According to r²SCAN+U, NiSc2O5 (#2) has a volume of 11 Å3/atom.

At the DFT (r2SCAN) level, AlB (#187) shows a volume of 11 Å3/atom.

According to r²SCAN+rVV10, SnGeSiS6 (#1) has a volume of 23 Å3/atom.

At the r²SCAN+rVV10 level, CrZn3P4 (#14) shows a volume of 16 Å3/atom.

At the DFT (r2SCAN) level, Pd9Pb (#65) shows a volume of 16 Å3/atom.

At the DFT (r2SCAN) level, HfNiGa (#189) shows a volume of 15 Å3/atom.

According to r²SCAN+U+rVV10, NiSb3O6 (Pbam) has a volume of 16 Å3/atom.

At the r²SCAN+rVV10 level, V2O5 (#15) shows a volume of 14 Å3/atom. In experiments on V2O5 (Pmmn), the volume is 12.65 Å³/atom (diffraction).

According to DFT (r2SCAN), Ti4C (#11) has a volume of 15 Å3/atom.

At the r²SCAN+rVV10 level, HgPd3Te4 (#164) shows a volume of 24 Å3/atom.

At the DFT (r2SCAN) level, SrCoMnN2 (P2/c) shows a volume of 13 Å3/atom.

According to DFT (r2SCAN), LuMnAl (#74) has a volume of 19 Å3/atom.

According to r²SCAN+rVV10, SrCrSnAs2 (#57) has a volume of 24 Å3/atom.

According to r²SCAN+U, VO (P21212) has a volume of 10 Å3/atom. Experimentally, VO (Fm-3m) has a volume of 8.74 Å³/atom (diffraction).

At the DFT (r2SCAN) level, IrSiO4 (#4) shows a volume of 11 Å3/atom.

According to DFT (r2SCAN), Ba6Ni3ScHfOsO18 (R3m) has a volume of 13 Å3/atom.

According to DFT (r2SCAN), CrSnS2 (#166) has a volume of 21 Å3/atom.

At the r²SCANh level, RbCaScS3 (#11) shows a volume of 24 Å3/atom.

At the DFT (r2SCAN) level, HfTa2Sn3 (#65) shows a volume of 22 Å3/atom.

At the DFT (r2SCAN) level, CuMn4GaSe8 (F-43m) shows a volume of 21 Å3/atom.

According to r²SCAN+U+rVV10, Cu2TiO4 (#10) has a volume of 11 Å3/atom.

According to r²SCAN+U, Ba3MnAsF5 (#186) has a volume of 22 Å3/atom.

At the DFT (r2SCAN) level, In2O (P-3m1) shows a volume of 21 Å3/atom.

According to r²SCAN+rVV10, Y2Cr2S5 (#4) has a volume of 20 Å3/atom.

At the r²SCAN+U level, CsFeO2 (P213) shows a volume of 19 Å3/atom.

At the DFT (r2SCAN) level, YF3 (#221) shows a volume of 21 Å3/atom. Measurements on YF3 (Pnma) find a volume of 11.96 Å³/atom (diffraction).

At the r²SCAN+U level, K2Cu3O4 (#12) shows a volume of 13 Å3/atom.

At the DFT (r2SCAN) level, LiMnP (#55) shows a volume of 16 Å3/atom.

At the DFT (r2SCAN) level, VWN3 (#15) shows a volume of 10 Å3/atom.

According to DFT (r2SCAN), SiBCP (#160) has a volume of 11 Å3/atom.

According to r²SCAN+rVV10, Sr3ZrSe5 (#12) has a volume of 29 Å3/atom.

At the r²SCAN+U level, Sr3NiO5 (#12) shows a volume of 14 Å3/atom.